Calculated properties

Calculations on TiTaC2 (titanium tantalum carbide) [No. 166] (-1.5% biaxial strain in the (0001) plane) with DFT (PBE) yield a calculated band gap of 0.00 eV.
With DFT (PBEsol), we obtain for Pb2SnTiO6 (lead tin titanium oxide) [No. 99] (remark: doubtful) an electron effective mass of 0.77 m_e.
In the lab, CuSe (klockmannite, P63/mmc) shows a density of 5.99 g/cm³ (natural mineral). Calculations on CuSe (copper selenide) [No. 129] with PBE+D3(BJ) yield a density of 6.552 g/cm³, a mean distance to the nearest neighbour of 2.431 Å, a lattice constant a of 3.710 Å, a lattice constant c of 5.248 Å and a shortest distance from Cu to another atom of 2.431 Å.
With DFT (PBEsol), we obtain for KO3Br [No. 160] (+3% shear strain between [0001] and [11-20]) a hole mass (harmonic mean over directions) of 1.363 m_e, an energy relative to the unstrained cell of 0.810 meV/atom and a shear stress of 0.481 GPa.
With DFT (PBE), we obtain for intermetallic FeCoPtNi [No. 47] (-1.6% biaxial strain in the (001) plane) a lattice constant a of 3.582 Å, a lattice constant b of 3.597 Å, a lattice constant c of 3.801 Å, a density of 12.49 g/cm³, a mean distance to the nearest neighbour of 2.538 Å and a shortest distance from Pt to its first shell of neighbours of 2.538 Å.
Calculations on Gd2CuO4 (gadolinium copper oxide) [No. 139] (+1.5% biaxial strain in the (001) plane) with DFT (PBE) yield a strain normal to the (001) plane of -0.712 %.
Experiment gives WO2 (P21/c) a volume of 11.09 Å³/atom (diffraction). With DFT-LDA, we obtain for WO2 (tungsten oxide) [No. 194] a volume of 11.2 Å³/atom.
Calculations on SrCaAsI [Pmm2] with PET-OMAD-S (machine-learned potential) yield a formation energy of -1.16 eV/atom.
With DFT (PBEsol), we obtain for MnSnO3 (manganese tin oxide) [No. 161] (+1% biaxial strain in the (0001) plane) a lattice constant a of 5.417 Å, a lattice constant c of 13.92 Å, a density of 6.244 g/cm³, a mean distance to the nearest neighbour of 2.068 Å, a shortest distance from Sn to its first shell of neighbours of 2.067 Å and a longest distance from Sn to its first shell of neighbours of 2.138 Å.
With DFT (PBE), we obtain for Ti3Co2Ni2Si5 (titanium cobalt nickel silicide) [No. 25] a longest distance from Ti to its first shell of neighbours of 3.031 Å.
Calculations on intermetallic LiMgSn [No. 194] with DFT (PBEsol) yield a formation energy of -0.27 eV/atom.
Calculations on InAlO3 (indium aluminum oxide) [No. 155] (+1.6% biaxial strain in the (11-20) plane) with MACE-MPA-0 (machine-learned potential) yield an energy relative to the unstrained cell of 5.008 meV/atom and a mean in-plane stress, positive in tension of 4.577 GPa.